First-principles data

| compound | space group | method | remark | result | measured |
|---|---|---|---|---|---|
| monoclinic V5Zn | C2/m | r2SCAN | - | colour CIELAB (L*) 80; colour CIELAB (a*) 3; colour CIELAB (b*) 1; colour CIELAB (C*) 3 | - |
| monoclinic MgPd3B | Cc | r2SCAN | - | states at the Fermi level per eV per atom of its element (Pd 4d) 0.13; states at the Fermi level per eV per atom of its element (B 2p) 0.24 | - |
| rhombohedral Zr4InC2 | R-3m | r2SCAN | - | electrons per atom (filled shells, C 2p) 3.3; band centre from the Fermi level (filled shells, C 2p) -3.24 eV | - |
| Co6OF11 | Amm2 | r²SCAN+U shifted to the HSE06 gap | - | calculated onset above band gap 0.21 eV; onset of direct absorption at 10 per μm 3.12 eV; direct absorption at 589 nm 0.00 per μm; efficiency of an ideal solar cell 0.5 μm thick by direct absorption 7.5 % | - |
| monoclinic CsPuIrO6 | C2/m | r2SCAN | - | magnetisation 0.065 T; spin polarisation at Fermi level 46 % | - |
| monoclinic COSCl2 | P21/c | r²SCAN+rVV10 | - | volume 20.8 Å³/atom | volume = 22.16 Å³/atom (130 K, diffraction) |
| rhombohedral MgZr2N | R-3m | r2SCAN | metallic, and in good metals electrons carry most of the heat | bulk over shear modulus 2.40; longitudinal sound speed 5.47 km/s; transverse sound speed 2.83 km/s; mean sound speed 3.17 km/s; Debye temperature 359 K; minimum lattice thermal conductivity 0.90 W/(m K) | - |
| hexagonal Y3RhGa5 | P-62m | r2SCAN | - | plasma frequency 3.10 eV; rms Fermi velocity 4.94 ×10⁵ m/s; resistivity times mean free path 26.6 ×10⁻¹⁶ Ω m²; lowest plasma frequency 2.87 eV; highest plasma frequency 3.20 eV; resistivity times mean free path along best axis 25.7 ×10⁻¹⁶ Ω m² | - |
| monoclinic Sr2AgZnN | P21/m | r2SCAN | - | mean Bader charge (Sr) 1.39 e; mean Bader charge (Ag) -1.06 e; mean Bader charge (Zn) 0.08 e; mean Bader charge (N) -1.80 e | - |
| monoclinic SiCCl3F3 | C2/m | r²SCAN+rVV10 | - | nearest neighbours (C–F) 1.35 Å; nearest neighbours (Si–C) 1.92 Å; nearest neighbours (Si–Cl) 2.01 Å | - |
| monoclinic Pd2Pt8Zn | C2/m | r2SCAN | - | elastic constant (C44) 90.7 GPa; elastic constant (C55) 56.3 GPa; elastic constant (C66) 89.3 GPa; elastic constant (C15) -2.6 GPa; elastic constant (C25) -3.3 GPa; elastic constant (C35) 8.7 GPa | - |
| hexagonal W2TeSe3 | P-6m2 | r²SCAN+rVV10 | - | nearest neighbours (W–Se) 2.54 Å; nearest neighbours (W–Te) 2.70 Å | - |
| rhombohedral CsBiIn2Cl6 | R3 | r²SCAN+rVV10 | - | electron density of states mass 1.7 m_e; effective density of conduction states at 300 K 5.5e+19 per cm³; distance to the next conduction band 0.63 eV; hole mass 4.6 m_e; hole density of states mass 6.8 m_e; effective density of valence states at 300 K 4.5e+20 per cm³ | - |
| tetragonal Zr4GaGe | P4/mcc | r2SCAN | - | volume 20.2 Å³/atom | - |
| orthorhombic La3Ru2Ga9 | Immm | r2SCAN | - | energy of formation -0.61 eV/atom | - |
| orthorhombic FeBr2F2 | Cmmm | r²SCAN+U+rVV10 | - | mean Bader charge (Fe) 1.91 e; mean Bader charge (Br) -0.22 e; mean Bader charge (F) -0.73 e | - |
| trigonal TbYCF2 | P3m1 | r2SCAN | - | energy of formation -2.71 eV/atom | - |
| HoRhIn | P-62m | r2SCAN | - | elastic constant (C11) 149 GPa; elastic constant (C12) 97.9 GPa; elastic constant (C13) 93.2 GPa; elastic constant (C33) 127 GPa; elastic constant (C44) 46.2 GPa | - |
| rhombohedral La2TeI2 | R-3m | r²SCAN+rVV10 | - | interband ε2 (0.5 eV) 7.3; interband ε2 (0.75 eV) 1.8; interband ε2 (1 eV) 1.7; interband ε2 (1.25 eV) 4.8; interband ε2 (1.5 eV) 7.3; interband ε2 (2 eV) 3.4 | - |
| tetragonal VMnRuGa | P4mm | r2SCAN | - | quadrupole coupling size (Mn) 12.6 MHz; highest NQR line (Mn) 3.77 MHz; field gradient Vzz (Ru) -6.77 ×10²¹ V/m²; field gradient's asymmetry (Ru) 0.00; quadrupole coupling size (Ru) 75.3 MHz; highest NQR line (Ru) 22.6 MHz | - |
| orthorhombic Ti2RuPt | Cmcm | r2SCAN | - | interband ε2 (3 eV) 27; interband ε2 (5 eV) 11 | - |
| orthorhombic Cd4SeS3 | Pmn21 | r²SCAN+rVV10 shifted to the HSE06 gap | - | calculated onset above band gap 0.04 eV; onset of direct absorption at 10 per μm 3.39 eV; direct absorption at 589 nm 1.5 per μm; efficiency of an ideal solar cell 0.5 μm thick by direct absorption 20.6 % | - |
| Ca2PbOsO6 | R3 | r2SCAN | - | states at the Fermi level per eV per atom of its element (Ca 3d) 0.041; states at the Fermi level per eV per atom of its element (Pb 6s) 0.059; states at the Fermi level per eV per atom of its element (Pb 6p) 0.060; states at the Fermi level per eV per atom of its element (Os 5d) 1.64; states at the Fermi level per eV per atom of its element (O 2p) 0.30 | - |
| cubic Ra2SrTeO6 | Fm-3m | HSE06 | - | calculated band gap 4.97 eV | - |
| γ-palladium(II) chloride | P21/c | HSE06 | - | calculated least direct gap 2.46 eV; calculated band gap with spin-orbit coupling 2.08 eV | - |
| tetragonal SrMgCuGe2 | I-4m2 | r2SCAN | - | quadrupole coupling size (Mg) 3.72 MHz; highest NQR line (Mg) 1.12 MHz; field gradient Vzz (Cu) -0.91 ×10²¹ V/m²; field gradient's asymmetry (Cu) 0.00; quadrupole coupling size (Cu) 4.83 MHz; highest NQR line (Cu) 2.41 MHz | - |
| tetragonal NbRh3In2 | P4/mmm | r2SCAN | - | energy of formation -0.49 eV/atom | - |
| orthorhombic YCu | Cmcm | r2SCAN | - | permittivity at 633 nm (ε1) -9.9; permittivity at 633 nm (ε2) 13 | - |
| La2PtSn2 | C2/m | r2SCAN | - | electrons per atom (filled shells, La 5d) 2.1; band centre from the Fermi level (filled shells, La 5d) -2.22 eV; electrons per atom (filled shells, La 4f) 0.2; band centre from the Fermi level (filled shells, La 4f) -1.71 eV; electrons per atom (filled shells, Pt 5d) 9.0; band centre from the Fermi level (filled shells, Pt 5d) -3.39 eV | - |
| Zr2Ni3Zn | P63/mmc | r2SCAN | - | field gradient Vzz (Zr) 1.23 ×10²¹ V/m²; field gradient's asymmetry (Zr) 0.00; quadrupole coupling size (Zr) 5.24 MHz; highest NQR line (Zr) 1.57 MHz; field gradient Vzz (Ni) 1.25 ×10²¹ V/m²; field gradient's asymmetry (Ni) 0.93 | - |
| tetragonal FePd2Pt2 | I4/mmm | r2SCAN | - | field gradient Vzz (Fe) 1.33 ×10²¹ V/m²; field gradient's asymmetry (Fe) 0.00; field gradient Vzz (Pd) -2.30 ×10²¹ V/m²; field gradient's asymmetry (Pd) 0.00; quadrupole coupling size (Pd) 36.6 MHz; highest NQR line (Pd) 11.0 MHz | - |
| BaPd12B6 | R-3m | r2SCAN | - | mean Bader charge (Ba) 1.41 e; mean Bader charge (Pd) -0.16 e; mean Bader charge (B) 0.08 e | - |